Computed values

Formula	Space group	Case	Method	Remark	Result	lab value
NiGe₂	Fm3̄m, no. 225	-	r2SCAN meta-GGA	-	bulk modulus B 122 GPa	-
BiAsO2S	P21/c	-	r2SCAN+D4	without LO-TO splitting	highest Γ-point phonon frequency 709 cm^-1	-
BaYAlTiO6	Pc	-	r2SCAN meta-GGA	-	cell volume per atom 11.7 Å³ per atom	-
AgCuInGaTe2Se2	C2	temperature: 300	Boltzmann equation in PET-MAD, on a structure that the potential relaxed and DFT didn't	-	ratio of coherences' conductivity κ_C to total lattice thermal conductivity at 300 K (Boltzmann equation, machine-learned force field) 3.17 %; 4-phonon scattering normalised by total scattering for heat-transporting modes at 300 K (phonon Boltzmann equation, MLFF) 16.8 %; cutoff MFP giving half of the total lattice thermal conductivity at 300 K by the BTE with a machine-learned force field 93.1 nm; κ_L along a at 300 K (MLIP, BTE) 2.45 W/m-K; κ_L along b at 300 K (BTE, MLIP) 2.29 W/m-K; MLIP-based BTE lattice thermal conductivity along c at 300 K 2.61 W/m-K	-
KInSb4	C2	temperature: 300	derived from AMSET without the carriers' screening of phonons (r2SCAN's bands fitted to HSE06's, with spin-orbit coupling), and from the phonons' Boltzmann equation (r2SCAN+rVV10)	-	n-type zT_max at 600 K with κ_lat extrapolated from 300 K 1.96	-
TiP2O7	Fdd2	-	at 0 K, r2SCAN+rVV10	-	maximum clamped Pockels coefficient r^S 6.65 pm/V; maximum clamped electro-optic figure of merit n³r 33.7 pm/V; clamped n³r/ε in the optimal direction (ε parallel to the applied field) 5.97 pm/V	-
CsPbSb	P6₃mc, no. 186	-	r2SCAN+rVV10	-	net magnetization 0.00 μ_B/atom	-
HgCd₂SeS₂	Imm2, no. 44	-	r2SCAN+rVV10	-	rigidity modulus 14 GPa; Young's modulus E 40 GPa	-
ordered KInTe₀.₅S₁.₅	C2/c, no. 15	-	r2SCAN+rVV10	-	cell volume per atom 30.3 Å³ per atom	-
alpha-AgGaO2	R-3m	carriers: electrons	PBEsol, with the gap widened to HSE06's	-	ion-clamped dielectric constant (E_g increased to the HSE06 value) 5.3; static dielectric constant ε_0 with a scissor correction to the HSE06 gap 10.5	-
BaCu2O2	I41/amd	temperature: 300, bands: hse06, carriers: holes, doping: 19	strained cells' stresses (r2SCAN+U)	-	longitudinal modulus M passed to AMSET 107 GPa	-
CdTe	P6₄22, no. 181	-	Boltzmann equation in r2SCAN+rVV10	-	wave-like tunneling fraction of the lattice thermal conductivity at 300 K from the Boltzmann transport equation with r2SCAN 13.32 %; anisotropy factor κ_lat(max)/κ_lat(min) at T = 300 K from the BTE with the r2SCAN meta-GGA 1.18; minimum principal component of κ_ph(300 K) from the BTE at the r²SCAN level 1.17 W/m-K; mean relative phonon linewidth at 300 K (BTE, r2SCAN) 5.85 %; Tr(κ_L)/3 at 300 K from DFT (r2SCAN) and the Boltzmann transport equation 1.24 W/m-K	CdTe (F-43m): thermal conductivity = 7.5 W/(m K) (300 K)